Calculated properties

ScFeIrRh (F-43m) by PBEsol -> minimum optical phonon frequency ω_min at the Γ point (imaginary modes negative) 153.3 cm^-1
MoPd6Zn (P4/mmm), Nb substituting for Mo, 1 in 4 by r²SCAN -> density of states N(E) averaged over approximately EF ± 0.4 eV 0.523 states/eV per atom
Rb4GeO4 (No. 2) by r²SCAN -> calculated band gap Eg 3.18 eV
delafossite CuYO2 (No. 166), Cd incorporated on the Cu sublattice (CdCu), 1 in 7 by r²SCAN+rVV10 -> net spin magnetic moment per cell 0.982 μ_B, largest local magnetic moment (spin contribution) 0.119 μ_B
Cu2SiSe2S (No. 36) by r²SCAN -> harmonic mean of the directional hole effective masses 0.676 m₀, ΔE_mix vs. Cmc21 Cu2SiS3 and Cmc21 Cu2SiSe3 14.2 meV atom⁻¹
AlZn2CuTe4 (No. 121), In incorporated on the Al sublattice (InAl), 1 in 5 by LDA -> calculated largest energy gap near the Fermi level 0.877 eV, calculated HOMO-LUMO gap 0.877 eV
Zr3Hf2C2N3 (110) (No. 139), 4.6 Å film by HSE12s -> work function 2.37 eV
BiSeI (No. 11) by rVV10 (remark: without LO-TO splitting) -> highest-frequency Γ mode without LO–TO splitting 164 cm^-1 [measured: BiSeI (Pnma): highest zone-centre phonon 181 cm⁻¹ (film, Raman)]
W5Ta4 (No. 139) by r²SCAN-L -> density of states N(E) averaged over approximately EF ± 0.4 eV 0.695 states/eV per atom
W9Nb3S16Cl2Te6 (No. 8), far pair by r²SCAN -> density of states N(E) averaged over approximately EF ± 0.4 eV 0.221 states/eV per atom
Ni3Fe2Mn5 (110) (No. 65), 6.9 Å film by PBEsol (remark: doubtful) -> mean NN distance 2.343 Å, geometric slab thickness excluding atomic radii 6.453 Å, shortest interatomic distance d_min 2.177 Å
Ba3SiGe2O9 (No. 166) by rigid-ion Morse (force field) -> bulk elastic modulus 134 GPa
Al4Mg8Ba (No. 139) by r²SCAN -> density of states N(E) averaged over approximately EF ± 0.4 eV 0.365 states/eV per atom
VMnCoS4 (No. 8) by r²SCAN (remark: doubtful) -> bulk elastic modulus 62 GPa
MgAs2O6 (11-20) (No. 162), 9.6 Å film by PBEsol+D3(BJ) -> calculated band gap Eg 2.31 eV
Bi2PtNi (11-20) (No. 164), 4.3 Å film by HSE06 -> calculated band gap Eg 0.00 eV